At the r2SCAN level, Cu5O4F (P-1) shows a ΔEf of -0.86 eV/atom.
According to r2SCAN+rVV10, LuNiGa2S5 (Pc) has a volume per atom of 20.4 A^3/atom.
According to r2SCAN+rVV10, ZrV₂S₅ (C2, no. 5) has a net magnetic moment μ of 0.00 Bohr magnetons per atom.
According to r2SCAN+U, NiMoO3 (Pm) has a volume per atom of 10.7 A^3/atom.
At the r2SCAN level, Li₄FeNbSi₂O₉(O₂) (Pm, no. 6) shows a net magnetic moment μ of 0.00 Bohr magnetons per atom.
At the r2SCAN+rVV10 level, BrF5 (Pnma) shows a ΔEf of -1.03 eV/atom.
At the r2SCAN level, Ru₂IrO₅ (C2/c, no. 15) shows a net magnetic moment μ of 0.00 Bohr magnetons per atom.
At the r2SCAN level, NbCr₂GaC₂(101̄1) (P6₃/mmc, no. 194) shows a specific surface energy of 2.07 J/m2.
According to r2SCAN, ZnBe₂Si₃N₆ (C222, no. 21) has a K0 of 232 GPa.
At the r2SCAN+U level, FeO₃ (C2/m, no. 12) shows a volume per atom of 10.6 A^3/atom.
According to r2SCAN, Mg₇Zn₂Fe₂₁O₃₉N (Cm, no. 8) has a crystallographic density Dx of 4.69 g/cm3, an E_hull (compound itself excluded from the hull) of 63 meV atom⁻¹ and an energy of cohesion of 5.12 eV/atom.
According to r2SCAN, BaCu2S2 (I4/mmm) has a volume per atom of 19.1 A^3/atom. Measurements on BaCu2S2 (Pnma) find a volume of 19.51 Å³/atom (diffraction).
At the HSE06 level, lithium superoxide (LiO₂) (Pbca, no. 61) shows a theoretical Eg (direct) of 2.27 eV.
According to r2SCAN, BaVO3 (P63/mmc) has a theoretical bandgap energy of 0.00 eV.
At the r2SCAN level, SmCo₄B₄ (P4₂/n, no. 86) shows a volume per atom of 10.2 A^3/atom.
At the r2SCAN+rVV10 level, FePb₂Sb (C2/m, no. 12) shows a crystallographic density Dx of 9.05 g/cm3, an E_hull (compound itself excluded from the hull) of 68 meV atom⁻¹, an energy of cohesion of 3.44 eV/atom and a DOS at EF of 0.41 per eV per atom.
According to r2SCAN, Li₂BiO₂(IO₃) (Pnnm, no. 58) has a crystallographic density Dx of 5.67 g/cm3, an E_hull (compound itself excluded from the hull) of 91 meV atom⁻¹ and an energy of cohesion of 3.57 eV/atom.
According to r2SCAN, the (0001) surface of Nb2VMn3 (R-3m) has a work function φ of 3.43 eV.
According to r2SCAN, La₂PdIrO₆ (C2/c, no. 15) has a ΔEf of -2.18 eV/atom.
According to HSE06+D3, Nb₂MoO₇ (P2₁/c, no. 14) has a ΔEf of -2.43 eV/atom.
According to HSE06, ordered Cr₂Se₀.₅S₂.₅ (C2, no. 5) has a theoretical Eg (direct) of 1.40 eV, a crystallographic density Dx of 4.24 g/cm3 and an E_hull (compound itself excluded from the hull) of 17 meV atom⁻¹.
At the r2SCAN+U level, BaMnTaO₅ (C2/m, no. 12) shows a crystallographic density Dx of 7.34 g/cm3 and an E_hull (compound itself excluded from the hull) of 101 meV atom⁻¹.
According to r2SCAN, Nb4Mn6ZnAl (P-3m1) has a maximum local magnetic moment of 2.95 μB, a magnetisation μ0M of 0.00 T, a magnitude of the spin polarization at the Fermi level of 0.00 % and a FM stabilisation energy against the most favourable competing order of -211 meV per magnetic atom.
At the r2SCAN level, CaBi₂ZrS₆ (C2/c, no. 15) shows a ΔEf of -1.22 eV/atom.